Computed values

We ran DFT-PBEsol on CoPb2I6 (C2/m) and found that its net magnetic moment μ is 0.3 μ_B/atom. We ran PBEsol+D3(BJ) on AlInSe4 (C2/m) (remark: doubtful: it includes the strain energy of another functional's geometry) and found that its excess enthalpy over a mechanical mixture of C2/m InSe2 and C2/m AlSe2 is 19.90 meV/atom. When SnPbGe4S2Te4 (Cm) (-1.5% biaxial strain in the (001) plane) is calculated with DFT-r2SCAN (remark: without LO-TO splitting), the highest-frequency Γ mode without LO–TO splitting is 221 cm-1. We ran r2SCANh on ScAl4N5 (I-4m2) (-1.5% uniaxial strain along [100]) and found that its computed direct band gap is 3.733 eV. Measurements on Al0.8Sc0.2N (alloy, P63mc) find a band gap of 5.0 eV (film, absorption edge from spectroscopic ellipsometry). We ran DFT-PBEsol on Au2Ge2BiSb (Pm) and found that its cell volume per atom is 22 Å3/atom. When BaAu2GaGe (I-4m2) (-2.25% biaxial strain in the (110) plane, other dimensions held) is calculated with rev-vdW-DF2, the density of states within about 0.2 eV of the Fermi energy is 0.456 states/eV per atom, the energy relative to the unstrained structure is 11.12 meV/atom and the mean biaxial stress (tension positive) is -3.559 GPa. We ran DFT-r2SCAN on SrSn2Te3 (C2/m) and found that its cell volume per atom is 34 Å3/atom. When Al2PSb (P-4m2) (-2% biaxial strain in the (110) plane) is calculated with MACE-MPA-0 (machine-learned potential), the energy relative to the unstrained structure is 6.462 meV/atom and the mean biaxial stress (tension positive) is -2.112 GPa. We ran r2SCAN+SOC on WRu2Ag (Ama2) and found that its density of states within about 0.2 eV of the Fermi energy is 0.772 states/eV per atom. When BaCa3S4 (Cmmm) is calculated with SevenNet-l3i5+D3(BJ) (machine-learned potential), the formation energy is -2.3 eV atom⁻¹. When HfSi2C3 (P3m1) is calculated with PET-OMAD-S (machine-learned potential) (remark: without LO-TO splitting), the highest-frequency Γ mode without LO–TO splitting is 893 cm-1. When CoPdNi2In (P3m1) is calculated with PET-OMat-S (machine-learned potential), the isotropic shear modulus μ (Hill approximation) is 33.25 GPa, the Hill Young's modulus EH is 91.84 GPa, the C11 is 181.8 GPa, the C12 is 131.9 GPa, the C13 is 84.31 GPa and the C33 is 198.6 GPa. We ran AM05 on GaN (+2% biaxial strain in the (11-20) plane) and found that its cell volume per atom is 12 Å3/atom. Experiment gives unstrained GaN (P63mc) a volume of 11.52 Å³/atom (diffraction). We ran DFT-PBEsol on L12 Pt3Pb and found that its density of states within about 0.2 eV of the Fermi energy is 0.297 states/eV per atom and its average Fermi velocity is 2.969 10⁵ m/s. We ran PET-OMAD-S (machine-learned potential) on RbNaCdSnS4 (I-4) (remark: without LO-TO splitting) and found that its highest-frequency Γ mode without LO–TO splitting is 352 cm-1. We ran DFT-r2SCAN on PbF3 (Fm-3m) (on the lattice of SnF3) and found that its average nearest-neighbor distance is 2.079 Å and its ⟨dNN⟩ (Pb site, 6-fold coordination) is 2.176 Å.